ordered Sc0.5In0.5N in R3m, no. 160, +0.75% [0001] uniaxial strain | r2SCANh | calculated minimum direct band gap 2.258 eV
L10 FePt in P4/mmm, +3% uniaxial strain along [100] | DFT (r2SCAN) | cell volume per atom 14.1 Å3/atom [expt.: unstrained FePt (P4/mmm): volume 13.70 Å³/atom (diffraction)]
Se4Sn3 in Pbam, no. 55 | PET-MAD-S 1.6 (machine-learned potential) (remark: doubtful: it relaxed to a cell whose proportions differ from the given one's by over 8%) | formation energy from the elements -0.41 eV atom⁻¹
SrTlO6I in P312 | PBEsol+D3 | VRH shear modulus G 31.97 GPa | modulus of elasticity (Hill average) 84.67 GPa | elastic stiffness constant C11 160.9 GPa | elastic stiffness constant C12 99.16 GPa | elastic stiffness constant C13 49.20 GPa
Pd5Ag3 in Cmmm, +0.8% uniaxial strain along [010] | DFT (r2SCAN) (remark: without LO-TO splitting) | highest-frequency Γ mode without LO–TO splitting 201 cm-1
In2AlAsSb2 in I-4m2 | TPSSh | calculated minimum direct band gap 0.687 eV
half-Heusler GeIrNb | r2SCAN+SOC | formation energy from the elements -0.71 eV atom⁻¹
InAlO3 in R3m | DFT (r2SCAN) (remark: doubtful) | mh* (harmonic average over directions) 1.509 m_e